hexagonal diamond Si [P63/mmc], (10-10) surface, 13.3 Å film, hydrogen-capped; DFT-PBEsol; calculated VBM–CBM gap: 0.60 eV; vs expt.: bulk Si (4-layer polytype, P63/mmc): band gap = 1.2 eV (optical transmission)